DFT results

Compound & Space group & System & Method & Result & measured \\
\hline
Pb3CdSSe3 & R3m & - & DFT (PBEsol) & formation energy -0.52 eV per atom & - \\
Cu3PTe4 & P-43m & - & PET-MAD-S 1.6 (machine-learned potential) & longitudinal speed of sound in a polycrystal 3.715 km/s; transverse speed of sound in a polycrystal 1.824 km/s; elastic Debye temperature 206.3 K & - \\
wurtzite BAs & - & - & HSE06 hybrid DFT & calculated band gap 1.82 eV & BAs (cubic (zinc blende), F-43m): band gap 1.82 eV (single crystal, 300 K, UV-visible absorption) \\
wurtzite InAs & - & -1.6% axial strain in the [0001] direction & evGW0@r²SCAN & calculated smallest direct gap 0.477 eV & InAs (wurtzite, P63mc): band gap 0.44 eV (nanostructure, 300 K, polarized photocurrent spectroscopy) \\